{"compound": "HfPdSi", "space_group": "Pnma, no. 62", "method": "PET-MAD-S 1.6 (machine-learned potential)", "E_form [eV/atom]": -1.0}
{"compound": "La2YH6F3", "space_group": "R-3m", "method": "PBEsol", "E_form [eV/atom]": -1.7}
{"compound": "TaSiC2", "space_group": "R3m, no. 160", "method": "PBE", "remark": "doubtful: it includes the strain energy of another functional's geometry", "E_form [eV/atom]": 0.0}
{"compound": "Pb6SSe5", "space_group": "P2/m, no. 10", "method": "SevenNet-0 (machine-learned potential)", "E_form [eV/atom]": -0.6}
{"compound": "ScInGa2O6", "space_group": "R3, no. 146", "method": "LAK", "remark": "doubtful: the cell isn't fully relaxed", "E_form [eV/atom]": -2.5}
{"compound": "SrInAl2Sb", "space_group": "P3m1, no. 156", "method": "PBEsol", "E_form [eV/atom]": -0.2}
{"compound": "Fe4Ni", "space_group": "C2/m, no. 12", "method": "AM05", "remark": "doubtful: it includes the strain energy of another functional's geometry", "E_form [eV/atom]": 0.0}
{"compound": "ordered Sn0.25Si0.75O2", "space_group": "C2/m, no. 12", "method": "RPBE", "remark": "doubtful: it includes the strain energy of another functional's geometry", "E_form [eV/atom]": -2.0}
{"compound": "NbWS2TeSe", "system": "ultrathin sheet", "method": "r²SCAN", "remark": "doubtful: it includes the strain energy of another functional's geometry", "E_form [eV/atom]": -0.8}
{"compound": "TaN (tantalum(III) nitride)", "space_group": "P-62m, no. 189", "method": "AM05", "remark": "doubtful: it includes the strain energy of another functional's geometry", "E_form [eV/atom]": -1.5, "measured": "TaN (phase not stated): formation enthalpy -252.3 kJ/mol (298 K)"}
{"compound": "Hg2ZnSeTe2", "space_group": "Imm2, no. 44", "method": "PBE+D3(BJ)", "remark": "doubtful: it includes the strain energy of another functional's geometry", "E_form [eV/atom]": -0.2}
{"compound": "Hf4TiCrN6", "space_group": "Cmmm, no. 65", "method": "PBE", "E_form [eV/atom]": -1.5}
{"compound": "InGaAl2As2Sb2", "space_group": "Pm", "method": "LDA", "E_form [eV/atom]": -0.2}
{"compound": "ordered Hf0.5Ti0.5O2", "space_group": "P2_1/m, no. 11", "method": "PBE", "E_form [eV/atom]": -3.2, "measured": "HfTiO4 (orthorhombic alpha-PbO2 type, disordered, Pbcn): formation enthalpy -2034 kJ/mol, or -3.513 eV/atom (powder, 298 K, oxide-melt solution calorimetry with tabulated oxide enthalpies)"}
{"compound": "HgSbS3", "space_group": "P-1", "method": "MACE-MPA-0+D3(BJ) (machine-learned potential)", "E_form [eV/atom]": -0.1}
{"compound": "CaCdCl4", "space_group": "C2/m, no. 12", "system": "ultrathin sheet, number of layers: 1", "method": "PBE+D3", "E_form [eV/atom]": -1.9}
{"compound": "ordered W0.5Mo0.5Si2", "space_group": "I4_1/amd, no. 141", "method": "MACE-MPA-0 (machine-learned potential)", "E_form [eV/atom]": -0.4}
{"compound": "Mg2AlInP2O10", "space_group": "P2_1, no. 4", "method": "MACE-MPA-0 (machine-learned potential)", "E_form [eV/atom]": -2.6}
{"compound": "ZnGeAsP", "space_group": "I212121", "method": "PET-MAD-S 1.6 (machine-learned potential)", "E_form [eV/atom]": -0.3}
{"compound": "Ta2NbGe6", "space_group": "C222", "method": "vdW-DF-cx", "remark": "doubtful: it includes the strain energy of another functional's geometry", "E_form [eV/atom]": -0.3}
{"compound": "InGaSe2", "space_group": "P63mc", "method": "PET-MAD-S 1.6+D3(BJ) (machine-learned potential)", "E_form [eV/atom]": -0.7}
{"compound": "TaNbC", "space_group": "P3m1, no. 156", "method": "WC", "remark": "doubtful: it includes the strain energy of another functional's geometry", "E_form [eV/atom]": -0.6}
{"compound": "HfTiSi2", "space_group": "P21/m", "method": "r²SCAN", "remark": "doubtful: it includes the strain energy of another functional's geometry", "E_form [eV/atom]": -0.8}
{"compound": "β-LiAsSe2", "method": "PBE", "E_form [eV/atom]": -0.6}